crystal & symmetry & case & method & remark & result & experimental value \\
\hline
Li2ZnSiSe4 & No. 82 & - & r2SCANh & - & total (electronic + ionic) dielectric constant 7.5 & - \\
BaInAlTe4 & P4/nbm & - & DFT-r2SCAN & - & bulk modulus 22 GPa & - \\
Ba3Ta4O12 & No. 229 & - & DFT-r2SCAN & without scattering by electrons; metallic, and in good metals electrons carry most of the heat; the lattice part leaves out scattering by electrons, so may be too high & κ_ph,a (300 K, r2SCAN BTE) 12.46 W/(m·K); phonon thermal conductivity along b at 300 K from r²SCAN Boltzmann transport calculations 12.46 W/(m·K); κ_L,c(300 K) from DFT (r2SCAN) + phonon BTE 12.46 W/(m·K); mean κ_lat at 300 K with no phonon–isotope scattering (r2SCAN phonon BTE) 12.52 W/(m·K); max. principal κ_L (300 K, BTE, r2SCAN) 12.46 W/(m·K) & - \\
Ca2VCl6 & No. 12 & scheme: MBD-FI, parts: layers & HSE06 without dispersion (on r2SCAN+U+rVV10's structures) & - & HSE06 exfoliation energy without dispersion correction -1.6 meV/Å^2 & - \\
Mn5GeB2 & No. 140 & - & r2SCAN, from the optical spectrum & - & conduction-electron plasma energy 2.51 eV & - \\
LaAgZnAs2 & No. 10 & - & r2SCAN+rVV10 & - & atomic volume 22.4 A^3/atom & - \\
Sr2Hf3O8 & No. 12 & - & DFT-r2SCAN & - & max. principal κ_L (300 K, BTE, r2SCAN) 8.55 W/(m·K) & - \\
FeSi4P4 & No. 1 & temperature: 300 & Boltzmann equation in PET-MAD, on a structure that the potential relaxed and DFT didn't & - & mean LTC at 300 K (phonon Boltzmann equation, machine-learned force field) 50.98 W/(m·K); MLIP-BTE lattice thermal conductivity κ_L in the best-conducting direction at 300 K 57.38 W/(m·K); smallest eigenvalue of κ_lat (ML potential, phonon BTE, T = 300 K) 46.34 W/(m·K); κ_ph anisotropy ratio (max/min, 300 K, MLFF + BTE) 1.24; mean phonon thermal conductivity κ_ph at 300 K for isotopically pure material (Boltzmann transport, machine-learned force field) 51.84 W/(m·K); mean relative phonon linewidth at 300 K (BTE, machine-learning potential) 0.27 % & - \\
CaSc2S4 & No. 62 & - & r2SCAN+rVV10 & - & ΔH_f -2.30 eV/atom & - \\
GaSi3C3N & Pm & - & DFT-r2SCAN & - & ΔH_f -0.40 eV/atom & - \\
Ba2Cu2S3 & No. 12 & - & DFT-HSE06 & - & ΔH_f -1.43 eV/atom & - \\
MgScAlO4 & No. 10 & temperature: 300 & Boltzmann equation in r2SCAN & - & isotropic average of the lattice thermal conductivity at 300 K at the r2SCAN level 13.92 W/(m·K); smallest principal value of the lattice thermal conductivity tensor at 300 K from the Boltzmann transport equation with r²SCAN 10.57 W/(m·K); ratio of maximum to minimum directional lattice thermal conductivity at 300 K from the Boltzmann transport equation with the r2SCAN functional 1.64; average phonon linewidth-to-frequency ratio at 300 K from the Boltzmann transport equation with r2SCAN 2.11 %; coherence fraction κ_C/(κ_P + κ_C) at 300 K from r2SCAN BTE calculations 5.20 % & MgScAlO4 (R-3m): thermal conductivity 6.2 W/(m K) (295 K, dc heated bar) \\
Hf3Si2 & No. 127 & - & r2SCAN+rVV10 & - & ΔH_f -0.86 eV/atom & - \\
CaThV2O8 & No. 119 & - & DFT-HSE06 & - & net spin moment 0.00 μB per atom & - \\
Cs3Nd(PO4)2 & No. 164 & - & DFT-HSE06 & 4f levels left out & calculated smallest valence-to-conduction band separation at the same k-point 6.46 eV; calculated electronic band gap E_g with SOC included 6.35 eV & - \\
NaHgIn & No. 187 & - & Meep, on r2SCAN & - & wire-grid PER at 365 nm 23.7 dB; wire-grid polarizer transmittance at 365 nm 70 % & - \\
lead metagermanate & No. 148 & - & DFT-r2SCAN & - & crystallographic density D_x 6.35 g/cc; formation energy ΔE_cp relative to the most competing phases -20 meV/atom; atomisation energy per atom 4.69 eV/atom & PbGeO3 (phase not stated): density 6.54 g/cm³ (single crystal) \\
W3CrB4 & Amm2 & - & DFT-r2SCAN & - & crystallographic density D_x 13.44 g/cc; formation energy ΔE_cp relative to the most competing phases 0 meV/atom; atomisation energy per atom 6.91 eV/atom; DOS at the Fermi level 0.39 per eV per atom & - \\
YPtGa5 & No. 123 & - & DFT-r2SCAN & - & crystallographic density D_x 8.15 g/cc; formation energy ΔE_cp relative to the most competing phases 25 meV/atom; atomisation energy per atom 4.03 eV/atom; DOS at the Fermi level 0.34 per eV per atom & - \\
pyrite-type MgTe2 & Pa-3 & - & DFT-r2SCAN & - & shear modulus G 25 GPa; Young's modulus (Y) 63 GPa & - \\
SrLaGa3 & No. 63 & - & r2SCAN+rVV10 & - & net spin moment 0.00 μB per atom & - \\
SrCu5P3 (113) & No. 63 & - & DFT-r2SCAN & - & surface energy σ 0.84 J/m² & - \\
In3GaO6 & No. 148 & - & DFT-HSE06 & - & calculated energy band gap 3.06 eV & - \\
CoPd2 & No. 71 & - & DFT-r2SCAN & - & atomic volume 13.9 A^3/atom & - \\